First-principles data

HfSSe (P3m1), Cl_{Se} (site 1 of 4), 8.33% Cl doping by PBE+D3(BJ) => unit-cell edge length a 3.649 Å, c lattice constant 23.70 Å, mean dopant–neighbour distance over the 3 closest atoms 2.685 Å, relative variation of the volume per atom -0.698 %
TiVTe₄ (P2/m) by PBE+D3(BJ) => unit-cell edge length a 6.334 Å, unit-cell edge length b 3.645 Å, c lattice constant 6.340 Å, crystallographic density Dx 6.912 g/cm³, mean NN distance 2.708 Å, β (conventional cell) 90.22 degrees
Ti₂S₂Se (P3̄m1) by PBE+D3(BJ) => unit-cell edge length a 3.631 Å, c lattice constant 9.611 Å, crystallographic density Dx 3.614 g/cm³, mean NN distance 2.333 Å, mean interlayer spacing ⟨d⟩ 9.611 Å
In₂AlN₂As (Pm) by PBEsol => unit-cell edge length a 6.349 Å, unit-cell edge length b 3.548 Å, c lattice constant 9.029 Å
clinocervantite (antimony(III,V) oxide) by PBEsol => unit-cell edge length a 12.09 Å, unit-cell edge length b 4.881 Å, c lattice constant 5.412 Å, crystallographic density Dx 6.621 g/cm³, mean NN distance 2.012 Å, β (conventional cell) 104.9 degrees [experimental value: a = 12.057, b = 4.835, c = 5.384 Å (single crystal, single-crystal X-ray diffraction, on the paper's own axes); SbO2 (phase not stated): density = 6.695 g/cm³ (specific gravity)]
AlBN₂ (Cm) by PBE => unit-cell edge length a 11.40 Å, unit-cell edge length b 2.676 Å, c lattice constant 4.903 Å, crystallographic density Dx 3.090 g/cm³, mean NN distance 1.592 Å, β (conventional cell) 108.9 degrees
ordered Cd₀.₇₅Zn₀.₂₅S₀.₅Se₀.₅ (R3m) by PBEsol => unit-cell edge length a 4.128 Å, c lattice constant 40.66 Å
Ga₃YN₄ (P4̄3m), Co_{Y}, sublattice concentration 1/4 by PBEsol => unit-cell edge length a 4.636 Å, mean dopant–neighbour distance over the 4 closest atoms 1.939 Å, relative variation of the volume per atom -3.257 %
Ga₄Al₂N₃As₃ (P3m1), Zn_{Ga} (site 3 of 4), sublattice concentration 1/12 by r2SCAN => unit-cell edge length a 3.581 Å, c lattice constant 17.53 Å, mean dopant–neighbour distance over the 4 closest atoms 2.203 Å, relative variation of the volume per atom -0.901 %
Si₆CN₇ (P3), large pair separation by PBEsol => unit-cell edge length a 7.902 Å, c lattice constant 5.572 Å, minimum distance between the two carbon atoms 4.632 Å
GeBiSbSe4 (R3m), Sn substituting for Bi, 1 in 4 by rev-vdW-DF2 => unit-cell edge length a 4.039 Å, c lattice constant 38.95 Å, mean dopant–neighbour distance over the 6 closest atoms 2.950 Å, relative variation of the volume per atom -1.373 %
LuCoTeSe (P3m1) by LDA => unit-cell edge length a 3.736 Å, c lattice constant 6.271 Å, crystallographic density Dx 9.651 g/cm³, mean NN distance 2.555 Å, minimum distance between any two atoms 2.467 Å
Ge₅SiAsP₅ (Cm) by PBE+D3(BJ) => unit-cell edge length a 14.70 Å, unit-cell edge length b 3.672 Å, c lattice constant 9.020 Å, crystallographic density Dx 4.280 g/cm³, mean NN distance 2.350 Å, β (conventional cell) 98.28 degrees
gadolinium hexaboride (GdB₆) (Pm3̄m) by PBEsol => unit-cell edge length a 4.089 Å [experimental value: a = 4.111 Å (CaB6 type)]
Zn₂Sn₃O₈ (P6₃mc), Al_{Zn} (4-fold site), sublattice concentration 1/4 by r2SCAN => unit-cell edge length a 6.280 Å, c lattice constant 9.320 Å, mean dopant–neighbour distance over the 4 closest atoms 1.853 Å, relative variation of the volume per atom 0.631 %
VCoSi (I4̄m2), Nb_{V}, biaxially strained by -1% in the ordered crystal's own (001) plane, 1 out of 8 by PBEsol => unit-cell edge length a 3.753 Å, c lattice constant 5.460 Å, mean dopant–neighbour distance over the 4 closest atoms 2.365 Å, relative variation of the volume per atom 1.001 %
ordered GaTe₀.₂₅Se₀.₇₅ (P2/m) by PBE+D3(BJ) => unit-cell edge length a 6.657 Å, unit-cell edge length b 3.863 Å, c lattice constant 16.18 Å, crystallographic density Dx 5.136 g/cm³, mean NN distance 2.489 Å, β (conventional cell) 90.82 degrees
ordered Ge₀.₅Si₄.₅C (P3m1) by PBE => unit-cell edge length a 3.644 Å, c lattice constant 18.30 Å
Ga3AlN2P2 (Cm) by r2SCAN => unit-cell edge length a 11.60 Å, unit-cell edge length b 3.517 Å, c lattice constant 6.102 Å
Li₂CoTiO₄ (C2/m), Ni_{Li}, 8.33% Ni doping by PBE => unit-cell edge length a 9.916 Å, unit-cell edge length b 2.942 Å, c lattice constant 5.114 Å, mean dopant–neighbour distance over the 6 closest atoms 2.115 Å, relative variation of the volume per atom 0.102 %
WSeTe (P6̄m2) by rev-vdW-DF2 => unit-cell edge length a 3.415 Å, c lattice constant 13.62 Å
zirconium disilicide (ZrSi₂) (P2₁/m) by PBEsol => unit-cell edge length a 3.675 Å, unit-cell edge length b 3.662 Å, c lattice constant 7.511 Å, crystallographic density Dx 4.995 g/cm³, mean NN distance 2.566 Å, mean Si–neighbor distance (6 nearest neighbors) 2.632 Å [experimental value: ZrSi2 (Cmcm): density = 4.9 g/cm³ (theoretical density)]
chromium tetraboride (CrB₄) (Immm) by PBEsol => unit-cell edge length a 2.829 Å, unit-cell edge length b 4.709 Å, c lattice constant 5.464 Å, crystallographic density Dx 4.344 g/cm³, mean NN distance 1.795 Å, mean Cr–neighbor distance (12 nearest neighbors) 2.155 Å [experimental value: a = 2.872, b = 4.748, c = 5.486 Å (293 K, diffraction, on the paper's own axes); CrB4 (Pnnm): density = 4.25 g/cm³ (theoretical density)]
ordered SnS₀.₅Se₀.₅, two-dimensional (2D) nanosheet by LDA => unit-cell edge length a 4.121 Å, mean NN distance 2.612 Å, vertical distance between the top and bottom atoms 2.709 Å, average nearest-neighbor distance for sulfur atoms 2.552 Å